Simulation summary

When Ga2Fe2Mn6BaAs2 (space group I4/mmm) is calculated with r²SCAN, the volume is 17 Å³/atom.
When PtBaLi (space group P4/nmm) is calculated with r²SCAN+rVV10, the volume is 24 Å³/atom.
We ran HSE on Na2Mg5Al18O32F2 (space group R3m) and found that its computed band gap is 5.4 eV.
We ran r²SCAN+rVV10 on AlSrNaH2F4 (space group P321) and found that its shear modulus is 26 GPa and its Young's modulus is 65 GPa.
When a (100) slab of ScP2O2N3 (space group P21/c) is calculated with r²SCAN, the surface energy is 1.2 J/m2.
We ran r²SCAN+U on Na20CoMo9O40 (space group I-4) and found that its bulk modulus is 60 GPa.
We ran r²SCAN on Ti2Ir2SnTe (space group P-4m2) and found that its formation energy is -0.8 eV/atom.
When a (100) slab of Sn3Ni4Zr3 (space group I-4m2) (no spin) is calculated with r²SCAN, the work function is 4.1 eV.
In the lab, CuGaO2 (Pna21) shows a volume of 11.90 Å³/atom (293 K, diffraction). When wurtzite-derived β-copper gallium oxide is calculated with r²SCAN, the volume is 12 Å³/atom.
We ran r²SCAN on LaCo3Pt2 (space group P6/mmm) (remark: the magnetic order is undecided) and found that its net magnetic moment is 1.0 μB/atom.
When red mercuric iodide is calculated with r²SCAN, the electronic permittivity by r2SCAN is 5.69.
We ran r²SCAN on Zr2Sr3O5S2 (space group Cmc21) and found that its shear modulus is 63 GPa and its Young's modulus is 155 GPa.